WO3 [P4/nmm], neutral W vacancy, 32-atom cell by BLYP (remark: doubtful: the moment doesn't fit the electron count, so bands are partly filled on this k-mesh) -> calculated maximum gap around the Fermi energy 1.154 eV, calculated energy separation between the highest filled and lowest empty states 0.000 eV [lab value: undoped WO3 (monoclinic, P21/c): band gap 2.8 eV]
MgGeN2 [No. 160] by DFT-HSE06 -> calculated maximum gap around the Fermi energy 1.303 eV, calculated energy separation between the highest filled and lowest empty states 1.303 eV [lab value: MgGeN2 (Pna21): band gap 4.28 eV (film, optical transmittance)]
rutile SnO2, neutral O vacancy, calculated in a cell of 24 atoms by PBE0@PBE -> calculated maximum gap around the Fermi energy 2.223 eV, calculated energy separation between the highest filled and lowest empty states 2.223 eV [lab value: SnO2 (P42/mnm): band gap 3.7 eV (n-type)]
SiC [Imm2], N substituting for C, under +2.25% of biaxial strain in the (110) plane, 12.5% N by DFT-PBE -> calculated maximum gap around the Fermi energy 0.603 eV, calculated energy separation between the highest filled and lowest empty states 0.000 eV [lab value: undoped SiC (6H, P63mc): band gap 2.9 eV (300 K, indirect)]
MgTe [No. 139], biaxially strained by +1.5% in the (001) plane by DFT-HSE06 -> calculated maximum gap around the Fermi energy 0.960 eV, calculated energy separation between the highest filled and lowest empty states 0.960 eV [lab value: unstrained MgTe (phase not stated): band gap 3.49 eV]
gamma-Li3BN2, neutral B vacancy, calculated in a cell of 24 atoms by PBE0 (remark: doubtful) -> calculated maximum gap around the Fermi energy 2.525 eV
YScInN3 [No. 156], Sr substitutional on Y, site fraction 1/4 by DFT-PBE -> calculated maximum gap around the Fermi energy 1.226 eV, calculated energy separation between the highest filled and lowest empty states 0.000 eV
wurtzite CdTe [No. 186], biaxially strained by +1.6% in the (0001) plane by HSE03 -> calculated maximum gap around the Fermi energy 1.367 eV, calculated energy separation between the highest filled and lowest empty states 1.367 eV [lab value: CdTe (P63mc): band gap 1.47 eV (film, UV-Vis absorption)]
ZrVF6 [No. 139], neutral F interstitial, calculated in a cell of 32 atoms by DFT-HSE06 (remark: doubtful: the moment doesn't fit the electron count, so bands are partly filled on this k-mesh) -> calculated maximum gap around the Fermi energy 2.915 eV, calculated energy separation between the highest filled and lowest empty states 0.000 eV, total spin moment per cell 0.805 μ_B, maximum atom-resolved spin moment 2.220 μ_B
WSeTe [P63mc] by DFT (LDA) -> calculated maximum gap around the Fermi energy 0.624 eV, calculated energy separation between the highest filled and lowest empty states 0.624 eV
Ga2AlN3 [No. 146], Si substitutional on Ga (site 2 of 2), site fraction 1/16 by DFT-PBE -> calculated maximum gap around the Fermi energy 2.369 eV, calculated energy separation between the highest filled and lowest empty states 0.000 eV [lab value: Ga2AlN3 (alloy, P63mc): band gap 4.09 eV (film, photoluminescence peak)]
ordered InGa0.5Al0.5O3 [No. 187], neutral Ga-on-In antisite defect, calculated in a cell of 30 atoms by PBE0@PBE -> calculated maximum gap around the Fermi energy 3.778 eV, calculated energy separation between the highest filled and lowest empty states 3.778 eV
SnPS3 [No. 148] by DFT-HSE06 -> calculated maximum gap around the Fermi energy 2.098 eV, calculated energy separation between the highest filled and lowest empty states 2.098 eV
ordered Ga0.5Al1.5O3 [No. 146], neutral Al vacancy (site 3 of 3), calculated in a cell of 40 atoms by DFT-HSE06 -> calculated maximum gap around the Fermi energy 5.362 eV, calculated energy separation between the highest filled and lowest empty states 0.331 eV, total spin moment per cell 3 μ_B, maximum atom-resolved spin moment 0.534 μ_B [lab value: Ga0.5Al1.5O3 (alloy, R-3c): band gap 7.88 eV (film, XPS energy-loss onset)]
ordered CdS0.75Se0.25 [No. 215], neutral Se vacancy, calculated in a cell of 32 atoms by DFT-PBE -> calculated maximum gap around the Fermi energy 1.462 eV, calculated energy separation between the highest filled and lowest empty states 1.462 eV
Al5GeH18 [No. 5], distant dopant pair by revPBE -> calculated maximum gap around the Fermi energy 1.184 eV, calculated energy separation between the highest filled and lowest empty states 1.184 eV